Simulation summary

| crystal | space group | case | observed | theory | theoretical band gap E_g in the photovoltaic cell [eV] |
|---|---|---|---|---|---|
| ordered MgTe0.5Se0.5 | P-4m2 | light: 405, lifetime: 1, gap: HSE06, bands: semilocal | - | HSE06, with r2SCAN's spin-orbit correction | 2.61 |
| Ca2MgZnAs2Cl2 | R3m | - | - | HSE06, with r2SCAN's spin-orbit correction | 2.09 |
| chalcopyrite MgSiAs2 | I-42d | light: lamp, lifetime: 1, gap: HSE06, bands: semilocal | band gap = 1.83 eV | HSE06, with r2SCAN's spin-orbit correction | 1.78 |